Computed values

| compound | space group | case | expt. | method | remark | result |
|---|---|---|---|---|---|---|
| In2PSb | R3m | -1.5% uniaxial strain along [0001] | - | DFT-r2SCAN | - | lattice constant a 4.417 Å; lattice constant c 21.38 Å; density 5.272 g/cm³; mean distance to the nearest neighbour 2.624 Å; shortest distance from P to its first shell of neighbours 2.543 Å; longest distance from P to its first shell of neighbours 2.650 Å |
| SnMn2NiO6 | R3 | - | - | MACE-MPA-0 (machine-learned potential) | not the ground state | shear modulus (Hill average) 70.03 GPa; Young's modulus (Hill average) 185.3 GPa; elastic constant C11 288.3 GPa; elastic constant C12 153.4 GPa; elastic constant C13 116.9 GPa; elastic constant C33 239.1 GPa |
| Zr3O | R32 | +2.25% shear strain between [0001] and [1-100] | - | PET-MAD-S 1.6 (machine-learned potential) | - | energy relative to the unstrained cell 2.097 meV/atom; shear stress 1.599 GPa |
| TiSrO3 | P4mm | - | TiSrO3 (Pm-3m): volume 11.85 Å³/atom (diffraction) | PET-OMAD-S (machine-learned potential) | - | volume 12 Å³/atom |
| TiAs | F-43m | - | - | PET-OMat-S (machine-learned potential) | - | energy relative to the P63/mmc structure 645.7 meV/atom |
| Nb2Ti3N5 | R-3m | -1.2% biaxial strain in the (10-10) plane | - | PET-MAD-S 1.6 (machine-learned potential) | - | energy relative to the unstrained cell 3.511 meV/atom; mean in-plane stress, positive in tension -4.784 GPa |
| NiPtRu2 | P3m1 | - | - | DFT-PBEsol | - | density of states within about 0.2 eV of the Fermi level 1.321 states/eV per atom |
| AgW6 | Fmmm | +0.8% biaxial strain in the (100) plane | - | DFT-PBEsol | - | density of states within about 0.2 eV of the Fermi level 0.527 states/eV per atom; mean in-plane stress, positive in tension 3.307 GPa |
| cubic PbTiO3 | Pm-3m | - | PbTiO3 (tetragonal perovskite, P4mm): bulk modulus 88 GPa (single crystal, Brillouin light scattering) | DFT-PBE | - | bulk modulus 174 GPa |
| AlFeLa2O6 | P4/mmm | at 4.5 GPa | - | RPBE | doubtful | largest spin moment on one atom 2.352 μB |
| AlGaIn2N4 | P3m1 | at 9 GPa | - | HSE06@PBE | - | computed band gap 1.8 eV |
| lonsdaleite (C) | P63/mmc | +2% biaxial strain in the (0001) plane | unstrained C (diamond, Fd-3m): electron mass 0.386 m_e (single crystal, conductivity, time-resolved cyclotron resonance) | DFT (LDA) | - | electron effective mass 0.38 m_e |
| stannite ZnCu2GeTe4 | - | +2.4% biaxial strain in the (001) plane | - | PET-OMat-S (machine-learned potential) | - | volume 29 Å³/atom |
| CoBiO3 | R3c | +2% biaxial strain in the (0001) plane | - | MACE-MPA-0 (machine-learned potential) | doubtful: it relaxed to a cell whose proportions differ from the given one's by over 8% | energy relative to the unstrained cell 6.309 meV/atom; mean in-plane stress, positive in tension 3.972 GPa |
| face-centered cubic Ni | - | - | bulk modulus 183 GPa (polycrystal, 293 K) | DFT-r2SCAN | - | bulk modulus 219 GPa |
| B3Sb2As | Imm2 | - | - | PBEsol+D3(BJ) | - | hole mass (harmonic mean over directions) 0.216 m_e |